Computed values

At the HSE06 level, triclinic ordered BeSn0.5Si0.5P0.5As1.5 in P1 shows a calculated lowest direct bandgap of 1.683 eV.

According to HSE06, monoclinic Cl8 Cs2 Hg2 Pd1 in C2/m (constrained to the Tl2PdHg2Cl8 lattice) has a calculated lowest direct bandgap of 3.296 eV.

According to HSE06, rhombohedral As3 B7 Sb4 in R3 (under biaxial strain of -1.2% in the (0001) plane) has a calculated lowest direct bandgap of 2.438 eV, a reciprocal of the direction-averaged inverse hole effective mass of 0.233 m_0, a strain energy per atom of 4.814 meV/atom and a direction-averaged in-plane stress σip (positive for tension) of -4.084 GPa.

According to WC, double perovskite Ba2YNbO6 (+1% axial strain in the [111] direction) has a calculated lowest direct bandgap of 3.019 eV. In the lab, unstrained Ba2YNbO6 (Fm-3m) shows a band gap of 3.8 eV (powder, diffuse reflectance).

At the PBEsol0 level, rhombohedral ordered Cd0.4Hg0.6Te in R3m (remark: doubtful: differences from other cells or methods may come from unequal k-meshes, smearings or other settings) shows a calculated lowest direct bandgap of 0.682 eV.

According to HSE06, In2Ga3P5 in Cm (+1.2% uniaxial strain along [010]) has a calculated lowest direct bandgap of 2.014 eV, a strain energy per atom of 1.137 meV/atom and a uniaxial stress (+ tensile, − compressive) of 1.450 GPa. Measurements on Ga0.6In0.4P (alloy, F-43m) find an optical gap of 1.85 eV (approximate, 3.5-4 nm film made by ion implantation on GaP(111), optical absorption).

According to r²SCAN, monoclinic Bi2 Ge2 Se7 in C2/m (remark: doubtful: the gap is so narrow that the bands may be crossed or inverted) has a calculated lowest direct bandgap of 0.334 eV.

At the HISS level, trigonal ordered Ga0.5Al0.5Sb in P3m1 shows a calculated lowest direct bandgap of 1.159 eV and a reciprocal of the direction-averaged inverse hole effective mass of 0.174 m_0.

According to HSE12+SOC, monoclinic C3H3BrN2O3 in P2_1/m has a calculated lowest direct bandgap of 4.548 eV and a reciprocal of the direction-averaged inverse hole effective mass of 2.541 m_0.

According to r²SCAN, Li8Ba2Bi3Sb in Pm has a calculated lowest direct bandgap of 0.753 eV.

According to r2SCAN+D3(BJ), trigonal ordered Ga0.75Al0.25Se0.75S0.25 in P3m1 (under biaxial strain of +1.5% in the (0001) plane) has a calculated lowest direct bandgap of 1.324 eV.

According to LDA, Cd3MgS3Se in Amm2 has a calculated lowest direct bandgap of 1.169 eV.